First-principles data

When Al₄MoTi (Amm2, orthorhombic) is calculated with DFT-r2SCAN, the calculated bandgap energy is 0.00 eV.

When Cd₅S₂SeTe₂ (R3m, rhombohedral) (ε_[0001] = -2.25%, uniaxial) is calculated with Stillinger-Weber (force field) (remark: without LO-TO splitting), the top zone-centre optical mode is 351 cm^-1.

We ran EAM (force field) on Au₂CoCu (C2/m, monoclinic) (remark: without LO-TO splitting) and found that its top zone-centre optical mode is 208 cm^-1.

We ran DFT-r2SCAN on K₂NbO₆Ta (P4/mmm, tetragonal) and found that its lowest zone-centre optic mode frequency (negative when imaginary) is -189.1 cm^-1.

We ran r²SCAN+D4 on a 2D form of Ga₄S₂SeTe (remark: without LO-TO splitting) and found that its top zone-centre optical mode is 342 cm^-1.

When Mg₆S₅Se (P3m1, trigonal) is calculated with DFT-PBEsol, the cell volume per atom is 23.1 Å3/atom.

Experimentally, MgO3Zn2 (alloy, P63mc) has a band gap of 3.99 eV (film, optical transmission). When MgO₃Zn₂ (Cm, monoclinic) (Cm ordered phase, 39% dissimilar pairs) is calculated with HSE06@PBE, the calculated bandgap energy is 3.29 eV.

We ran DFT-PBE on Bi₇Cs₃Se₁₂ (Cm, monoclinic) (ε_[100] = +1%, uniaxial) and found that its effective mass of electrons is 0.21 m_0.

When unstrained CdS (F-43m) is measured, the volume is 24.81 Å³/atom (diffraction). When hawleyite (CdS) (ε_[001] = -2%, uniaxial) is calculated with PBE+D3, the cell volume per atom is 25.5 Å3/atom.

Measurements on Pt (Fm-3m) find a longitudinal speed of sound of 3.96 km/s (polycrystal, 293 K), a transverse speed of sound of 1.73 km/s (293 K) and a Debye temperature of 240 K (low-temperature value). We ran CHGNet 0.3.0 (machine-learned potential) on face-centered cubic Pt and found that its longitudinal acoustic velocity (polycrystalline average) is 3.640 km s⁻¹, its vt (polycrystal) is 1.153 km s⁻¹ and its θD from elastic constants is 156.0 K.

We ran DFT (LDA) on Ga₄InN₄Sb (R3m, rhombohedral) and found that its average DOS within approximately ±0.2 eV of the Fermi level is 0.109 states/eV per atom.

As measured, Sb (R-3m) has a shear modulus of 19 GPa, a Young's modulus of 75.8 GPa and a Poisson's ratio of 0.251. We ran PET-MAD-S 1.6 (machine-learned potential) on Sb (Pm3̄m, cubic) (initial space group: Pm-3m) and found that its GH is 25.87 GPa, its polycrystalline Young's modulus (Hill) is 66.71 GPa, its elastic stiffness coefficient c11 is 128.0 GPa, its elastic stiffness coefficient c12 is 15.06 GPa, its elastic stiffness coefficient c44 is 14.41 GPa and its Poisson's ratio (Voigt–Reuss–Hill average) is 0.289.

When OSYb₂ (P4/mmm, tetragonal) (biaxially strained by -1% in the (001) plane) is calculated with DFT-PBE (remark: doubtful), the cell volume per atom is 17.8 Å3/atom.

When BCo (Pnma, orthorhombic) (+2.4% axial strain along [010] at fixed cross-section) is calculated with rSCAN (remark: doubtful), the average DOS within approximately ±0.2 eV of the Fermi level is 0.188 states/eV per atom.

When MoNbSi₄TiV (Pmm2, orthorhombic) (biaxially strained by +2.4% in the (010) plane) is calculated with DFT-PBEsol, the average DOS within approximately ±0.2 eV of the Fermi level is 0.609 states/eV per atom, the strain energy is 9.689 meV atom⁻¹ and the mean in-plane stress σ∥ (positive = tensile) is 4.125 GPa.

When Ag2TaNbO6 (R-3) is calculated with MACE-MPA-0 (machine-learned potential), the cell volume per atom is 12.6 Å3/atom.

When Hf₃N₅Ti₂ (C2/m, monoclinic) (+1.5% (100) biaxial strain, out-of-plane dimension fixed) is calculated with DFT-r2SCAN, the average DOS within approximately ±0.2 eV of the Fermi level is 0.393 states/eV per atom.

We ran DFT-PBEsol on Al4NPAs2 (Cm) and found that its enthalpy of formation is -0.50 eV atom⁻¹.

We ran DFT-PBE on Al₂CoRu (P4/mmm, tetragonal) and found that its enthalpy of formation is -0.62 eV atom⁻¹.

When AsB (F-43m) is measured, the smallest direct gap is 4.12 eV (298 K, ellipsometry). We ran GW (G0W0@PBE) on cubic AsB (F4̄3m, cubic) and found that its calculated minimum direct band gap is 4.123 eV.

Measurements on BC2N (phase not stated) find a band gap of 2.0 eV. When BC2N (P2221) is calculated with HSE06@PBE, the calculated bandgap energy is 3.38 eV.

We ran DFT-r2SCAN on Fe₃Ni₄O₁₂Y (Im3̄, cubic) and found that its largest atomic spin magnetic moment is 3.190 Bohr magnetons.

When Cu2NiSe3 (P-6m2) (at 1.5 GPa) is calculated with DFT-PBE, the cell volume per atom is 19.6 Å3/atom.

When TaWN2 (Pmm2) (+1% biaxial strain in the (010) plane) is calculated with MACE-MPA-0 (machine-learned potential), the lowest zone-centre optic mode frequency (negative when imaginary) is 113.1 cm^-1.

Experimentally, unstrained BiCs3 (β, Fm-3m) has a band gap of 0.55 eV. When BiCs₃ (Fm3̄m, cubic) (in the Rb₃Bi lattice) is calculated with DFT-PBEsol, the calculated bandgap energy is 0.67 eV.

When BiLiO₆Te (Imma, orthorhombic) (biaxially strained by +1.5% in the (001) plane) is calculated with DFT-PBEsol, the cell volume per atom is 15.8 Å3/atom.

We ran HSE06@PBE on Mo₃S₈W (P6̄m2, hexagonal) (biaxially strained by -1.6% in the (0001) plane) and found that its calculated bandgap energy is 1.44 eV.

We ran r²SCAN+rVV10 on HfPb₃S₉Zr₂ (P3m1, trigonal) (remark: doubtful: it includes the strain energy of another functional's geometry) and found that its enthalpy of formation is -1.29 eV atom⁻¹.

We ran DFT-HSE06 on HfO₈SiSn₂ (C2/m, monoclinic) and found that its calculated minimum direct band gap is 4.268 eV.

When Ni11Ge2Te4 (P4mm) (at 8 GPa) is calculated with vdW-DF2, the average DOS within approximately ±0.4 eV of the Fermi level is 0.659 states/eV per atom.

As measured, O2Si (P42/mnm) has an optical gap of 8.75 eV (single crystal, 290 K, optical absorption threshold). We ran revPBE on α-quartz O₂Si (P3₂21, trigonal) and found that its calculated minimum direct band gap is 6.254 eV.

We ran PET-OMat-S (machine-learned potential) on AgNi₄Zn₅ (P4/mmm, tetragonal) (ε_[110] = -1.5%, uniaxial) and found that its cell volume per atom is 12.8 Å3/atom.